crystal & symmetry & case & theory & result & measured \\
\hline
Ca2CuO3 (dicalcium cuprate) & Immm & - & r2SCAN & length of lattice vector a 3.248 angstrom; b lattice parameter 3.785 angstrom; unit cell dimension c 12.10 angstrom; calculated density 4.281 g/cm³; mean distance to the closest neighbouring atom 2.046 angstrom; shortest bond length from Ca to its first coordination sphere 2.309 angstrom & a = 3.259, b = 3.779, c = 12.239 Å (diffraction, on the paper's own axes), density 4.21 g/cm³ (single crystal, X-ray density) \\
Ba2Mg2Sb3 & C2/m & +0.5% uniaxial strain along [001] & HSE06 & length of lattice vector a 18.23 angstrom; b lattice parameter 4.823 angstrom; unit cell dimension c 13.57 angstrom; calculated density 4.752 g/cm³; mean distance to the closest neighbouring atom 3.054 angstrom; shortest bond length from Mg to its first coordination sphere 2.828 angstrom & - \\
Cu2Al2Se2TeS & P1 & - & r2SCAN & length of lattice vector a 5.628 angstrom; b lattice parameter 5.638 angstrom; unit cell dimension c 6.800 angstrom; calculated density 4.692 g/cm³; mean distance to the closest neighbouring atom 2.357 angstrom & - \\
MnCo2B4 & Immm & spins parallel & PBEsol & length of lattice vector a 2.898 angstrom; b lattice parameter 2.952 angstrom; unit cell dimension c 12.21 angstrom; calculated density 6.870 g/cm³; mean distance to the closest neighbouring atom 1.886 angstrom & - \\